## HfS2 (R-3m)
vdW-DF results
lowest zone-centre optic mode frequency (negative when imaginary): 130.4 cm^-1

## SnPt2S2TeSe3 (Cm)
r2SCAN+D3(BJ) results
maximum zone-centre vibrational frequency of the computational cell: 299.4 cm^-1
excess enthalpy over a mechanical mixture of C2/m SnPt2S2Se4 and C2/m SnPt2S2Te4: -6.978 meV per atom

## AgAlS2 (P3m1)
r²SCAN results
a-axis lattice constant: 3.517 Å
lattice constant c: 6.853 Å
crystal density: 4.502 g cm⁻³
avg. NN distance rNN: 2.412 Å
observed: a = 3.5, c = 6.84 Å (diffraction); AgAlS2 (chalcopyrite, I-42d): density 3.94 g/cm³

## LaScIn (P4/nmm)
r²SCAN results
a-axis lattice constant: 4.835 Å
lattice constant c: 7.736 Å
crystal density: 5.484 g cm⁻³
avg. NN distance rNN: 3.098 Å

## HgZn4SSe4 (I-4m2)
r²SCAN results
remark: without LO-TO splitting
highest optical phonon frequency at Γ: 294 cm^-1

## NaCl-type InTe
PBEsol+SOC results
mean density of states in a window of roughly ±0.2 eV centred on EF: 0.468 states/eV per atom
avg. Fermi velocity vF: 9.894 10⁵ m/s

## Ga4Te3Se (P3m1), [0001]–[11-20] shear strain: +0.75%
r2SCAN+D3(BJ) results
E(ε) − E(0): 0.043 meV per atom
σ_shear: 0.063 GPa

## SnSi5C6 (Pmm2)
HSE results
enthalpy of formation: -0.07 eV/atom

## LaTaN2O (Pmc2_1)
PET-OMat-S (machine-learned potential) results
compression modulus: 157 GPa

## AuZnIn (F-43m)
LDA results
atomic volume: 19.8 Å^3/atom

## half-Heusler ScPdBi
LDA results
atomic volume: 21.4 Å^3/atom

## Ag7Sn (Fm-3m), biaxial ε∥ = +1%, (111) plane
GFN1-xTB (tight binding) results
remark: without LO-TO splitting
highest optical phonon frequency at Γ: 188 cm^-1